We ran DFT (PBE) on zinc-blende ZnSe (F-43m) and found that its ΔH_f is -0.71 eV atom⁻¹. As measured, it has a formation enthalpy of -163.2 kJ/mol (298 K).
We ran r2SCAN+U+rVV10 on monoclinic CrF2 (P2_1/c) and found that its mean atomic volume is 12.3 Å³ per atom.
When trigonal SrTiTeO6 (P312) is calculated with HSE06 hybrid DFT, the mean atomic volume is 13.9 Å³ per atom.
When AlZrO2N (P3m1) is calculated with rev-vdW-DF2, the computed band gap E_g is 2.44 eV.
When orthorhombic RbBaI3 (Pnma) is calculated with r2SCAN meta-GGA, the mean atomic volume is 52.2 Å³ per atom.
We ran r2SCAN meta-GGA on Tc2Al (I4/mmm) and found that its total magnetic moment per atom is 0.00 Bohr magnetons per atom.
We ran r2SCAN meta-GGA on V4Ir2CN (P-3m1) and found that its density is 11.29 g cm⁻³, its decomposition energy (negative if stable) is 25 meV/atom, its crystal binding energy relative to isolated atoms is 6.45 eV atom⁻¹ and its Fermi-level density of states is 0.52 per eV per atom.
When hexagonal Be4SiN4 (P6_3mc) is calculated with r2SCAN meta-GGA, the ΔH_f is -1.18 eV atom⁻¹.
We ran r2SCAN meta-GGA on BiRuSe (P21/c) and found that its density is 10.15 g cm⁻³, its decomposition energy (negative if stable) is -39 meV/atom and its crystal binding energy relative to isolated atoms is 4.00 eV atom⁻¹.
We ran vdW-DF-cx on orthorhombic CuI (Pmm2) and found that its mean atomic volume is 26.0 Å³ per atom. When CuI (F-43m) is measured, the volume is 29.08 Å³/atom (diffraction).
When monoclinic LiBeBO3 (Cc) is calculated with HSE06 hybrid DFT, the computed band gap E_g is 8.49 eV.
We ran r2SCAN meta-GGA on monoclinic V5Te4 (C2/m) (no spin) and found that its mean atomic volume is 20.8 Å³ per atom.